Q: What does PBE+D3(BJ) give for Bi2Te3 in R-3m?
A: The unit-cell edge length a is 4.387 Å, the unit-cell parameter c is 30.26 Å, the calculated density is 7.909 g cm⁻³, the average nearest-neighbor distance is 3.104 Å and the mean interlayer spacing ⟨d⟩ is 10.09 Å.
In experiments on it, a = 4.387, c = 30.498 Å (rhombohedral tetradymite, hexagonal setting, powder X-ray diffraction) and the density is 7.642 g/cm³ (tellurobismuthite, natural mineral, Dahlonega).

Task: estimate the PBEsol result for In replacing Si (site 3 of 4) in GeSi2N4 in Pm (1 in 8) (remark: doubtful).
Answer: net spin magnetisation per cell 0.002 Bohr magnetons and maximum site-projected spin moment 0.001 Bohr magnetons

Q: What does HSE06@PBE give for C in Fd-3m?
A: The calculated VBM–CBM gap is 5.3 eV.
Experimentally, it has a band gap of 5.4 eV (diamond, 0 K).

Q: What does PBEsol give for Pt substituting for Co in CoSi2 in R-3m (under -1% of biaxial strain in the (111) plane, 1 in 8)?
A: The unit-cell edge length a is 3.719 Å, the unit-cell parameter c is 9.471 Å, the average bond length at the dopant site (8 nearest neighbors) is 2.438 Å and the ΔV/V (per-atom volumes) is 2.070 %.

Q: What does PBE give for a neutral Zn antisite on the Cu site in Ca3ZnCu2O6 in P2/m (24-atom cell, from the pure elements)?
A: The defect formation energy is -0.8 eV.

Task: estimate the PBEsol result for a neutral vacant Al site (site 2 of 3) in LuAl3O6 in R3 (40-atom cell).
Answer: average nearest-neighbor outward relaxation at the defect site 0.162 Å and greatest distance moved by any host atom 0.461 Å

Q: What does vdW-DF-cx give for a neutral W antisite on the Mo site (site 2 of 2) in WMo3Te8 in P-6m2 (36-atom cell, from the pure elements) (remark: doubtful: it includes the strain energy of another functional's geometry)?
A: The defect formation energy is 0.7 eV.

Task: estimate the r2SCAN result for B replacing C in NbWAlC in P-6m2 (1 in 8) (remark: doubtful: it includes the strain energy of another functional's geometry).
Answer: ΔE_sub -0.2 eV

Q: What does RPBE give for Ca substituting for Sr (12-fold site) in Ruddlesden–Popper Sr3Ti2O7 in I4/mmm (1 in 12) (remark: doubtful: it includes the strain energy of another functional's geometry)?
A: The ΔE_sub is 0.2 eV.

Task: estimate the PBE result for YScTaNbO8 in P2 (remark: doubtful: it includes the strain energy of another functional's geometry).
Answer: ΔE_mix vs. P2 YScTa2O8 and P2 YScNb2O8 -3.736 meV atom⁻¹

Q: What does LDA give for a freestanding sheet of WMoSSe3 in Pmn21 (2 layers) (remark: doubtful)?
A: The conduction band minimum below the vacuum level is 4.0 eV.

Task: estimate the LDA result for a sheet of MnI2 in P-3m1 (3 layers) (remark: not the ground state).
Answer: maximum site-projected spin moment 4.217 Bohr magnetons

Task: estimate the SCAN result for Ru2CoNiAl4 in R-3m.
Answer: density of states N(E) averaged over approximately EF ± 0.4 eV 0.220 states/eV per atom

Task: estimate the PBEsol result for Li2AgF6 in P42/mnm.
Answer: unit-cell edge length a 4.726 Å, unit-cell parameter c 9.016 Å, calculated density 3.888 g cm⁻³, average nearest-neighbor distance 1.921 Å and minimum interatomic distance 1.903 Å

Q: What does revPBE give for a neutral vacant Al site in Ga3AlP3As in R3m (32-atom cell) (remark: doubtful: the moment doesn't fit the electron count, so bands are partly filled on this k-mesh)?
A: The net spin magnetisation per cell is 1.312 Bohr magnetons and the maximum site-projected spin moment is 0.143 Bohr magnetons.

Task: estimate the r2SCAN result for In2SbAs in P-4m2 (remark: doubtful: it includes the strain energy of another functional's geometry).
Answer: ΔE_mix vs. F-43m InAs and F-43m InSb 24.61 meV atom⁻¹